First-principles data

Li3CrF6 (#14) by r2SCAN+U => volume 9.6 Å³ per atom
CsLiBe2I3BrCl2 (#1) by r2SCAN+rVV10 => density 3.75 g/cm³, energy above competing phases 29 meV/atom, cohesive energy 3.27 eV/atom
SiP (C2/m), (100) surface by DFT (r2SCAN) => surface energy 0.70 J/m²
PbHf3O8 (P2) by a calculation of effective masses (r2SCAN on HSE06's structure, without spin-orbit coupling) => holes' distance to the next band at their edge 0.22 eV
(100) Fe2NiSi surface (#225) by DFT (r2SCAN) => work function 4.41 eV
BaSrF4 (#141) by DFT (r2SCAN) => net magnetic moment 0.00 μB per atom
Ni(BrO3)2 (Pa-3) by r2SCAN+U => density 3.92 g/cm³, energy above competing phases 99 meV/atom
(11-20) AlB2-type ThSi2 surface by DFT (r2SCAN) => work function 3.70 eV
CaMgN (#166) by DFT (r2SCAN) => net magnetic moment 0.00 μB per atom
Bi2CuSbSe5 (Pnma) by a learned potential, harmonic, on a structure that the potential relaxed and DFT didn't => lowest optical phonon at Γ (negative if imaginary) by a learned potential -20 cm⁻¹, highest phonon at Γ without the LO shift by a learned potential 231 cm⁻¹, lowest phonon among the waves that double the cell (negative if imaginary) by a learned potential -18 cm⁻¹, most imaginary phonon (negative, or 0 if there is none) by a learned potential -20 cm⁻¹, top of the phonon spectrum by a learned potential 232 cm⁻¹
ScSbO4 (#119), temperature: 300 by Boltzmann equation in r2SCAN => mean lattice thermal conductivity at 300 K by the Boltzmann equation in r2SCAN 23.00 W/(m K), lattice thermal conductivity in its worst direction at 300 K by the Boltzmann equation in r2SCAN 15.02 W/(m K), ratio of the best direction's lattice thermal conductivity to the worst's at 300 K by the Boltzmann equation in r2SCAN 1.80, mean width of the phonons, as a share of their frequency, at 300 K by the Boltzmann equation in r2SCAN 1.03 %, share of the lattice thermal conductivity that is tunnelling between modes at 300 K by the Boltzmann equation in r2SCAN 0.75 %
BP (#186) by hybrid DFT (HSE06) => volume 11.6 Å³ per atom [measured: BP (F-43m): volume = 11.77 Å³/atom (diffraction)]